Calculated properties

GdC6N9 (Cmcm, #63) / DFT (r2SCAN) / shear modulus G 15.3 GPa / elastic modulus (E) 39.3 GPa / Poisson's ratio ν 0.29 / volumetric mass density 2.59 g/cm^3 / hydrostatic bulk modulus 19.9 GPa / universal anisotropy index A^U 3.7
RbThBS4 (P21/m) / DFT (r2SCAN) / NN B–S separation 1.92 Å / NN Th–S separation 2.74 Å / NN Rb–S separation 3.39 Å
Ni2CrSe6 (C2/m) / r2SCAN+rVV10 / NN Ni–Se separation 2.36 Å / NN Cr–Se separation 2.49 Å
Rh4Pt4Sn (I4/mmm) / DFT (r2SCAN) / intraband plasma frequency 5.51 eV / Fermi-surface rms average of vF 4.11 ×10⁵ m/s / λ × ρ0 7.12 ×10⁻¹⁶ Ω m² / min. plasma freq. 5.41 eV / largest intraband plasma frequency 5.70 eV / ρλ product along the best axis 6.96 ×10⁻¹⁶ Ω m²
Ir3Ta (P63/mmc, #194) / DFT (r2SCAN) / colour parameter L* 78 / a* value 0.00 / CIELAB b* (+ yellow, − blue) -2 / CIE 1976 a,b chroma 2
SrMoCoP2 (I-4m2) / DFT (r2SCAN) / maximum spin moment within an atomic sphere 1.15 μB
Pu2CuRbSe4 (Cmcm, #63) / r2SCAN+rVV10 / mean net atomic charge of Rb from Bader analysis 0.80 e / mean net atomic charge of Cu from Bader analysis 0.35 e / mean net atomic charge of Pu from Bader analysis 1.71 e / mean net atomic charge of Se from Bader analysis -1.14 e
Zn6PdRhBa2 (Fm-3m, #225) / DFT (r2SCAN) / colour parameter L* 69 / a* value -1 / CIELAB b* (+ yellow, − blue) -14 / CIE 1976 a,b chroma 14
Nb2CSe2 (P-3m1, #164) / hybrid DFT (HSE06) / theoretical band gap 0.00 eV
SnPdAs (P21/c, #14), Sn-119 Mossbauer data / DFT (r2SCAN) / isomeric shift of Sn referred to CaSnO3 or SnO2 2.22 mm/s / Sn quadrupole splitting 1.02 mm/s / Vzz(Sn) 10.7 ×10²¹ V/m² / EFG asymmetry parameter η at the Sn site 0.98
TaTi5C3 (C2/m, #12) / DFT (r2SCAN) / Vzz(Ta) 40.6 ×10²¹ V/m² / EFG asymmetry parameter η at the Ta site 0.87 / Ta quadrupolar coupling constant CQ (absolute value) 3111 MHz / Ta NQR frequency ν_NQR (highest line) 613 MHz
Ba2Sr(BO3)2 (C2/m) / DFT (r2SCAN) / single-crystal elastic constant C46 6.6 GPa
InCu2Sc2 (P4/mbm, #127) / DFT (r2SCAN) / single-crystal elastic constant C11 161 GPa / single-crystal elastic constant C12 61.0 GPa / single-crystal elastic constant C13 70.0 GPa / single-crystal elastic constant C33 123 GPa / single-crystal elastic constant C44 61.9 GPa / single-crystal elastic constant C66 50.6 GPa
Zn2Ag4Y (I4/mmm, #139) / DFT (r2SCAN) / intraband plasma frequency 5.35 eV / Fermi-surface rms average of vF 6.52 ×10⁵ m/s / λ × ρ0 12.2 ×10⁻¹⁶ Ω m² / min. plasma freq. 5.17 eV / largest intraband plasma frequency 5.45 eV / ρλ product along the best axis 11.7 ×10⁻¹⁶ Ω m²
C6H6Cl2N2OPd (P21/c, #14) / r2SCAN+rVV10 / average volume per atom 11.8 Å^3/atom; vs measured: volume 12.25 Å³/atom (200 K, diffraction)
PdIrYCa (F-43m, #216) / DFT (r2SCAN) / NN Ca–Ir separation 2.98 Å / NN Ca–Pd separation 2.98 Å / NN Y–Ir separation 2.98 Å